Computed values

[LDA] Ga4AlIn3P8 (space group R3m, no. 160): ΔHf = -0.33 eV/atom
[PBE] Si4Ge3C (space group P-43m, no. 215) (remark: doubtful): electronic DOS in a window of about ±0.2 eV centered on the Fermi energy = 0.048 states/eV per atom
[PBEsol+D3] SnCdO2 (space group P4mm, no. 99), fixed SnZnO2 cell: calculated minimum direct band gap = 0.887 eV
[PBE] Ti4Cr2AlSn (space group R-3m): electronic DOS in a window of about ±0.2 eV centered on the Fermi energy = 0.527 states/eV per atom
[HSE06@PBE] CaH2 (space group Pnma, no. 62), fixed SrH2 cell: calculated minimum direct band gap = 4.810 eV
[PET-OMat-S (machine-learned potential)] HfZrO4 (space group P-4m2), -0.75% biaxial strain in the (001) plane (remark: without LO-TO splitting): highest Γ-point phonon frequency = 655 cm⁻¹
[MACE-MPA-0 (machine-learned potential)] ordered Ga0.75Al0.25N (space group R-3m, no. 166): elastic stiffness constant C44 = 102.8 GPa, Poisson's ratio (Voigt–Reuss–Hill average) = 0.258, aggregate compressional wave velocity VP = 7.608 km/s, S-wave velocity of the polycrystalline material = 4.346 km/s, ΘD (elastic) = 681.9 K
[LDA] cubic SrSnO3 (space group Pm-3m, no. 221): bulk modulus K = 166 GPa
[revPBE+D3(BJ)] PbZnTe2, sheet, +0.5% biaxial strain in its plane (remark: doubtful): IP = 5.30 eV
[MACE-MPA-0 (machine-learned potential)] Ta3Nb4P7 (space group C2/m, no. 12): bulk modulus K = 177 GPa
[LAK] ordered Zr0.75Ti0.25N (space group I4/mmm, no. 139): calculated energy gap = 0.00 eV
[PET-OMAD-S+D3(BJ) (machine-learned potential)] 4H-SiC (space group P63mc, no. 186), (0001) biaxial strain, ε = -2.4%: minimum optical phonon frequency ω_min at the Γ point (imaginary modes negative) = 189.7 cm⁻¹
[r2SCAN] ZrTiO4 (space group I-4m2), -3% biaxial strain in the (001) plane, other dimensions held: calculated energy gap = 2.87 eV; vs expt.: unstrained ZrTiO4 (alloy, Pbcn): band gap = 3.65 eV (diffuse reflectance at room temperature)
[PBE+D3(BJ)] TiSSe (space group P-6m2, no. 187), P-6m2-ordered, unlike-pair fraction 50%: atomic volume = 19.6 Å^3/atom
[PBE] GeSi5 (space group P3m1, no. 156): atomic volume = 21.0 Å^3/atom
[r2SCAN+rVV10] AgIn (space group P-6m2, no. 187), (0001)-plane biaxial strain: +4.5%, cell clamped out of plane: electronic DOS in a window of about ±0.2 eV centered on the Fermi energy = 0.310 states/eV per atom, average Fermi velocity = 11.62 10⁵ m/s, ΔE vs. the undeformed cell = 33.27 meV per atom, half-trace of the in-plane stress tensor (compression negative) = 4.955 GPa
[PBE] Sb7GaP4As4 (space group Pmm2, no. 25) (remark: doubtful): electronic DOS in a window of about ±0.4 eV centered on the Fermi energy = 0.249 states/eV per atom
[LDA] layered perovskite Rb2MnF4: total magnetic moment per atom = 0.00 μ_B/atom
[PBE] GeHfO4 (space group Cmmm, no. 65), -0.8% [001] uniaxial strain: length of lattice vector a = 6.615 Å, lattice parameter b = 6.728 Å, lattice constant c = 3.054 Å, crystal density = 7.701 g cm⁻³, mean nearest-neighbor separation = 1.960 Å, distance from hafnium to the closest atom in its first coordination shell = 2.062 Å
[PBE] WSe3 (space group P4/ncc, no. 130): ΔHf = -0.10 eV/atom
[PET-MAD-S 1.6+D3(BJ) (machine-learned potential)] ZrPtSe4 (space group P2/c, no. 13), (100) biaxial strain, ε = -1%: ΔE vs. the undeformed cell = 1.287 meV per atom, half-trace of the in-plane stress tensor (compression negative) = -0.909 GPa
[PBEsol] ordered GaAs0.5Sb0.5 (space group P-4m2, no. 115), pressure: 1 GPa: electronic DOS in a window of about ±0.2 eV centered on the Fermi energy = 0.394 states/eV per atom
[PBE] ordered Mg0.25Cd0.75Se (space group Amm2, no. 38), +1.5% [100] uniaxial strain: harmonic mean of the directional hole effective masses = 0.251 m0, ΔE vs. the undeformed cell = 0.848 meV per atom, uniaxial tensile stress (negative in compression) = 0.642 GPa
[PBE] CdCr2Se4 spinel: length of lattice vector a = 10.87 Å, crystal density = 5.511 g cm⁻³, mean nearest-neighbor separation = 2.571 Å, distance from selenium to the closest atom in its first coordination shell = 2.558 Å, largest Se–ligand distance in the first coordination shell = 2.648 Å; vs expt.: a = 10.75 Å (spinel, 298 K), density = 5.68 g/cm³ (spinel)